Calculated properties

Ca2Ge2O7Zn (P-421m); HSE06; calculated Eg: 4.9 eV
Co2PdPtSi2 (P-4m2); OFR2; V/N: 13 A^3/atom
Ge4H11NO2Te (Pmn21); HSE06+D3(BJ); electron band mass: 1.01 mₑ
AuBr3ClFe (P1); rev-vdW-DF2; magnetic moment: 0.0 Bohr magnetons per atom
FeMoTi6 (I4/mmm), +2.25% uniaxial deformation along [001], cell otherwise fixed; PET-OMat-S (machine-learned potential); strain energy Es: 4.396 meV atom⁻¹; uniaxial stress σ (positive in tension): 3.861 GPa
HKNaP (P3m1); HSE06; electron band mass: 0.29 mₑ
As4CaCu4MgSr2 (C2/m); PBEsol (remark: without LO-TO splitting); highest phonon wavenumber at q = 0 (without LO–TO splitting): 240 cm-1
beta-NOTa, under 20 GPa; DD-PBE0; calculated lowest direct band-gap energy E_dir: 3.066 eV; vs measured: NOTa (P21/c) at ambient pressure: smallest direct gap 2.67 eV (powder, optical)
YTa4Mn5 (P4/mmm); PET-OMat-S (machine-learned potential); VRH shear modulus G: 74.52 GPa; E_VRH: 194.8 GPa; C11: 338.4 GPa; C12: 106.1 GPa; C13: 90.41 GPa; C33: 273.1 GPa
TaTiPt10 (C2/m); PBEsol; ΔHf: -0.6 eV per atom
MgNi2 (Pnma); BEEF-vdW; ΔHf: -0.1 eV per atom; vs measured: MgNi2 (P63/mmc): formation enthalpy -55.3 kJ/mol (by calorimetry)
Co3Ga2GeSn (C2/c), non-spin-polarized; HSE06 (remark: doubtful: it includes the strain energy of another functional's geometry); ΔE vs. the FM-initialized calculation: 293.2 meV per Co atom
SrMg5Se6 (C2/m); HSE06+BSE; n_BSE(589 nm): 2.786
CaInNO (Pca21); r²SCAN (remark: doubtful); hole conductivity effective mass (directional harmonic mean): 2.028 mₑ
In2SeSn (Pmn21); PBEsol; ΔHf: -0.2 eV per atom
C5H5NO3S (P21/c), under 2 GPa; LDA; electron band mass: 1.83 mₑ
CeCu2Si2 (I4/mmm), under 8 GPa; r²SCAN (remark: without LO-TO splitting); highest phonon wavenumber at q = 0 (without LO–TO splitting): 472 cm-1
C4H8N3O4P (P1), at 1.5 GPa; r2SCAN+D3(BJ); calculated Eg: 3.6 eV
Cl6GeKV (C2), udud magnetic order; PBEsol; largest local spin magnetic moment μ_spin: 1.903 μ_B; E − E(FM start): 96.83 meV per V atom
Ga2Sr (P6/mmm); PBEsol+D3(BJ); N(E) within ~0.2 eV of EF: 0.467 states/eV per atom; avg. Fermi velocity vF: 5.333 10⁵ m/s
Pt2CuAgGa4 (Pm), on the lattice of Pt2AgAuGa4; PBEsol; N(E) within ~0.2 eV of EF: 0.301 states/eV per atom
C4Cr2MoTa (Pmm2), uniaxial [010] strain of -1.5%; r²SCAN; cell length a: 2.872 Å; unit cell dimension b: 5.365 Å; c-axis lattice parameter: 4.977 Å; ρ_calc: 9.287 g/cm3; mean nearest-neighbour distance: 2.084 Å; minimum first-shell distance around Ta: 2.209 Å
GaNiPdSc (F-43m); PBEsol; bulk elastic modulus: 146 GPa
BaPPt2 (I41/amd); r²SCAN; ΔHf: -1.1 eV per atom